DFT results

According to DFT (r2SCAN), HfBe in Cmcm has a volume of 15.5 Å³/atom.
According to DFT (r2SCAN), LiAl3Ti2O9 (lithium aluminum titanium oxide) in C2/m, monoclinic has a volume of 10.3 Å³/atom.
According to DFT (r2SCAN), Rh2GaAl in Fm-3m has a volume of 13.3 Å³/atom.
According to DFT (r2SCAN), the Ti-Mo-Sn compound Ti2MoSn in P4/mmm, tetragonal has a volume of 17.2 Å³/atom.
According to DFT (PBEsol), La3Cu4Ge4 (lanthanum copper germanide) in Immm, orthorhombic has a volume of 19.6 Å³/atom.
At the r²SCAN+D4 level, YBiO3 (yttrium bismuth oxide) in R-3, rhombohedral shows a volume of 16.7 Å³/atom.
At the DFT (r2SCAN) level, CsCl-type BeCo shows a volume of 8.5 Å³/atom. When it is measured, the volume is 8.85 Å³/atom (diffraction).
At the DFT (r2SCAN) level, TiFeSb in F-43m shows a volume of 18.0 Å³/atom.
According to DFT (r2SCAN), ZrReP (zirconium rhenium phosphide) in P-62m, hexagonal has a volume of 15.5 Å³/atom.
At the DFT (r2SCAN) level, WON in P21/c, monoclinic shows a volume of 11.2 Å³/atom.
According to DFT (r2SCAN), PbThF8 (lead thorium fluoride) in P-1, triclinic has a volume of 14.2 Å³/atom.
At the DFT (r2SCAN) level, K2Li3InO4 (potassium lithium indium oxide) in Ibam, orthorhombic shows a volume of 14.0 Å³/atom.
According to DFT (r2SCAN), Fe2TlP2 (iron thallium phosphide) in I4/mmm, tetragonal has a volume of 19.4 Å³/atom.
At the r²SCAN+rVV10 level, Hf2RhAl3 in R-3m shows a volume of 16.5 Å³/atom.
According to DFT (r2SCAN), PtBe in P213 has a volume of 11.8 Å³/atom.
At the r²SCAN+rVV10 level, AgAlTe2 (silver aluminum telluride) in I-42d, tetragonal shows a volume of 30.2 Å³/atom. Experimentally, AgAlTe2 (I-42d) has a volume of 29.31 Å³/atom (diffraction).
According to r²SCAN+rVV10, the Ac-Ir compound AcIr in Cmcm, orthorhombic (non-spin-polarized) has a volume of 25.9 Å³/atom.
According to DFT (r2SCAN), ZrIr2Zn in Fm-3m has a volume of 15.6 Å³/atom.
According to DFT (r2SCAN), UMg2Pt2 in I4/mmm has a volume of 18.9 Å³/atom.
At the r²SCAN+rVV10 level, ThTe (thorium telluride) in P-6m2, hexagonal shows a volume of 31.5 Å³/atom. Experimentally, ThTe (Pm-3m) has a volume of 27.96 Å³/atom (diffraction).
At the r²SCAN+rVV10 level, K2CuSb (potassium copper antimonide) in Cmcm, orthorhombic shows a volume of 31.7 Å³/atom.
According to r²SCAN+rVV10, HgCdO2 (mercury cadmium oxide) in R-3m, rhombohedral has a volume of 16.1 Å³/atom. In experiments on HgCdO2 (C2/m), the volume is 15.04 Å³/atom (diffraction).
According to DFT (PBE), BaScGe (barium scandium germanide) in I4/mmm, tetragonal has a volume of 30.7 Å³/atom.
According to DFT (r2SCAN), Lu2NiPdAl4 in Amm2 (no spin) has a volume of 17.5 Å³/atom.
At the DFT (r2SCAN) level, KBr (potassium bromide) in P63/mmc, hexagonal shows a volume of 36.2 Å³/atom. Experiment gives KBr (Fm-3m) a volume of 35.69 Å³/atom (diffraction).
At the DFT (r2SCAN) level, RhAuZn2 in P4/mmm shows a volume of 14.3 Å³/atom.
At the DFT (PBE) level, Cs2Ba8Pt3Au7 in Amm2 shows a volume of 34.6 Å³/atom.
At the DFT (PBEsol) level, Ni3Sb (nickel antimonide) in Pmmn, orthorhombic shows a volume of 12.4 Å³/atom. In experiments on it, the volume is 13.02 Å³/atom (diffraction).
According to DFT (PBE), the Pd-Bi compound PdBi in P63/mmc, hexagonal has a volume of 23.3 Å³/atom. Experimentally, PdBi (P63/mmc) has a volume of 22.04 Å³/atom (diffraction).
According to DFT (PBEsol), TiRe2Os3C2 in P-6m2 has a volume of 12.0 Å³/atom.
At the DFT (r2SCAN) level, BiPdTe (bismuth palladium telluride) in P213, cubic shows a volume of 25.3 Å³/atom.
At the DFT (r2SCAN) level, Nb4N5 (niobium nitride) in I4/m, tetragonal shows a volume of 11.2 Å³/atom. In the lab, it shows a volume of 11.28 Å³/atom (diffraction).